Simulation summary

We ran EAM (force field) on Fe9Pt2Pd in P4/mmm (+4.5% biaxial strain parallel to (100)) and found that its energy relative to the unstrained structure is -9.936 meV atom⁻¹ and its mean biaxial stress (tension positive) is -6.688 GPa.
We ran HSE06 on Sn4Se3S in Pm-3m (on the lattice of Pb4Se3S) (remark: doubtful: the step to a band edge, which was taken from another method's bands, may not hold here) and found that its calculated band gap E_g is 0.0 eV. In experiments on unstrained Sn4Se3S (alloy, Pnma), the band gap is 0.99 eV (77 K).
When Ni3AgMg4 in Cmmm is calculated with PET-OMat-S (machine-learned potential), the bulk elastic modulus is 83 GPa.
When BaSr2V6O15 in C2 is calculated with r2SCAN, the calculated E_g sampled on the k-grid (possibly larger than the full-zone gap, set to 0 when less than 0.1 eV) is 0.31 eV.